Simulation summary

Crystal & Symmetry & System & experiment & Theory & Remark & Result \\
\hline
Cs2CeAg2S4 & C2/m, No. 12 & - & - & r2SCAN+rVV10 & - & mean Bader charge (Cs) 0.79 e; mean Bader charge (Ag) 0.32 e; mean Bader charge (Ce) 1.94 e; mean Bader charge (S) -1.04 e \\
KTl2InBr6 & R-3, No. 148 & - & - & r2SCAN+rVV10 & - & energy above hull 32 meV/atom; cohesive energy 2.88 eV/atom; density 4.98 g/cm³; formation energy with spin-orbit coupling -1.129 eV/atom \\
C14H20N2O10 & P-1, No. 2 & - & volume = 9.09 Å³/atom (298 K, diffraction) & r2SCAN+rVV10 & - & volume 8.4 Å³ per atom \\
Pd (palladium) & I4/mmm, No. 139 & - & Pd (Fm-3m): plasma energy = 6.5 eV (crystalline, Drude range up to 0.16 eV, damping 0.16 eV, optical) & r2SCAN & - & plasma frequency 8.19 eV; rms Fermi velocity 5.18 ×10⁵ m/s; resistivity times mean free path 4.49 ×10⁻¹⁶ Ω m²; lowest plasma frequency 8.12 eV; highest plasma frequency 8.33 eV; resistivity times mean free path along best axis 4.36 ×10⁻¹⁶ Ω m² \\
Sc5ZnAl4 & P4/mmm, No. 123 & - & - & r2SCAN & - & interband ε2 (3 eV) 14; interband ε2 (5 eV) 5.7 \\
SrLa2Au3 & P4/mmm, No. 123 & - & - & r2SCAN & - & absorption of a small sphere in water (400 to 700 nm) 36 μm²/μm³; absorption of a small sphere in water (700 to 1350 nm) 7.2 μm²/μm³ \\
Fe4CoNi & C2/m, No. 12 & - & - & r2SCAN & - & formation energy -0.09 eV per atom \\
NaSbO2F2 & P21/c, No. 14 & - & - & r2SCAN shifted to the HSE06 gap & - & refractive index at 589 nm (perpendicular to the bc plane) 1.62; refractive index at 589 nm (along b) 1.66; refractive index at 589 nm (along c) 1.68 \\
TiPd4Zn3 & Pmma, No. 51 & - & - & r2SCAN & - & formation energy -0.59 eV per atom \\
C20H24N2 & P-1, No. 2 & - & - & r2SCAN+rVV10 & - & elastic constant (C44) 7.2 GPa; elastic constant (C55) 3.9 GPa; elastic constant (C66) 2.8 GPa; elastic constant (C14) -1.8 GPa; elastic constant (C15) 0.1 GPa; elastic constant (C16) 0.7 GPa \\
Tl3Ac2BiS6 & C2/m & - & - & r2SCAN+rVV10 & - & formation energy -1.31 eV per atom \\
TiCrCu4Al2 & P4/mmm, No. 123 & - & - & r2SCAN & - & electrons per atom (filled shells, Ti 3d) 3.0; band centre from the Fermi level (filled shells, Ti 3d) -2.21 eV; electrons per atom (filled shells, Cr 3d) 5.1; band centre from the Fermi level (filled shells, Cr 3d) -1.94 eV; electrons per atom (filled shells, Cu 3d) 9.7; band centre from the Fermi level (filled shells, Cu 3d) -3.74 eV \\
Ca2Ag5F12 & P-1 & - & - & r2SCAN shifted to the HSE06 gap & - & computed onset above band gap 0.09 eV; onset of direct absorption at 10 per μm 1.84 eV; efficiency of an ideal solar cell 0.5 μm thick by direct absorption 25.2 % \\
TbTe3 & Cmcm & - & - & r2SCAN+rVV10 & - & bulk modulus 47 GPa \\
Mn15CrO32 & C2/m, No. 12 & - & - & r2SCAN+U & - & formation energy -1.77 eV per atom \\
Ba2GaN & Pnma, No. 62 & - & - & r2SCAN+rVV10 & - & quadrupole coupling size (N) 0.490 MHz; highest NQR line (N) 0.442 MHz \\
Ru2Ir & Cm, No. 8 & ruthenium-99 Mössbauer spectra & - & r2SCAN & - & mean isomer shift against Ru metal -0.06 mm/s \\
La2ScPd3Ge4 & P-4m2, No. 115 & - & - & r2SCAN & - & mean Bader charge (La) 1.58 e; mean Bader charge (Sc) 1.54 e; mean Bader charge (Pd) -0.88 e; mean Bader charge (Ge) -0.52 e \\
Ac2ZnFeO6 & C2/m, No. 12 & - & - & r2SCAN+U & - & states at the Fermi level per eV per atom of its element (Zn 3d) 0.058; states at the Fermi level per eV per atom of its element (Fe 3d) 0.21; states at the Fermi level per eV per atom of its element (Ac 6d) 0.004; states at the Fermi level per eV per atom of its element (Ac 5f) 0.004; states at the Fermi level per eV per atom of its element (O 2p) 0.14 \\
LaEuGe2O7 & C2, No. 5 & - & - & r2SCAN & - & other spins edge below the valence band top 0.58 eV; other spins edge above the conduction band bottom 3.39 eV \\
Y2C (diyttrium carbide) & Cmcm, No. 63 & - & - & r2SCAN & elastically unstable & density 4.45 g/cm³ \\
C20H28N6O6 & P-1, No. 2 & - & - & r2SCAN+rVV10 & - & nearest neighbours (H–N) 1.01 Å; nearest neighbours (H–O) 1.02 Å; nearest neighbours (C–H) 1.08 Å; nearest neighbours (C–O) 1.22 Å; nearest neighbours (C–N) 1.33 Å \\
PdPt5P & P4/mmm, No. 123 & - & - & r2SCAN & - & mean Bader basin volume (Pd) 14.2 Å³; mean Bader basin volume (Pt) 16.4 Å³; mean Bader basin volume (P) 10.3 Å³ \\
NaHF2 (sodium bifluoride) & I4/mcm, No. 140 & - & NaHF2 (R-3m): density = 2.14 g/cm³ & r2SCAN & - & energy above hull 18 meV/atom; cohesive energy 3.66 eV/atom; density 2.70 g/cm³ \\